Calculated properties

GaBN<sub>2</sub> (space group P-6m2), at 2 GPa / GW (G0W0@r2SCAN) / calculated smallest direct gap: 3.333 eV
Zn<sub>4</sub>HgCd<sub>3</sub>Se<sub>8</sub> (space group R3m), at 4.5 GPa / HSE06 / calculated smallest direct gap: 1.256 eV
YAuSTe (space group R-3m), on the lattice of LaAuSTe / HSE06+D3(BJ) (remark: doubtful) / calculated smallest direct gap: 0.256 eV
Si (silicon) (space group C2/m) / r2SCANh / calculated smallest direct gap: 1.321 eV; vs expt.: Si (Fd-3m): smallest direct gap = 3.4 eV (298 K, at Γ)
Cd<sub>3</sub>Zn<sub>2</sub>SeTe<sub>4</sub> (space group Cm) / HSE06 / calculated smallest direct gap: 1.640 eV
antipolar orthorhombic zirconia, +3% shear, axes [010] and [001] / evGW@r2SCAN / calculated smallest direct gap: 5.799 eV; vs expt.: unstrained ZrO2 (monoclinic, P21/c): smallest direct gap = 5.3 eV (electron energy loss spectroscopy)
Ca2SnSe4 (space group Cmmm) / LDA / calculated smallest direct gap: 0.257 eV
C<sub>20</sub>H<sub>16</sub>Br<sub>2</sub> (space group P-1), biaxially strained by +0.8% in the (001) plane / DSH / calculated smallest direct gap: 5.782 eV
Hg2Cd4SeSTe4 (space group C222), +1% biaxial strain parallel to (001), zero out-of-plane strain / HSE06 / calculated smallest direct gap: 0.696 eV / energy relative to the unstrained cell: 1.554 meV/atom / mean in-plane stress, positive in tension: 0.909 GPa
Ca<sub>2</sub>SnO<sub>4</sub> (calcium orthostannate) (space group Pbam), biaxially strained by -1.5% in the (001) plane / PBEsol / calculated smallest direct gap: 2.922 eV; vs expt.: unstrained Ca2SnO4 (Pbam): band gap = 5.05 eV
Hf<sub>2</sub>SnPb<sub>3</sub>O<sub>9</sub> (space group P4/mmm), at 1.5 GPa / HSE06@PBE / calculated smallest direct gap: 3.611 eV
InSe (space group I4/mmm) / MVS / calculated smallest direct gap: 1.785 eV; vs expt.: InSe (layered): smallest direct gap = 1.42 eV (optical)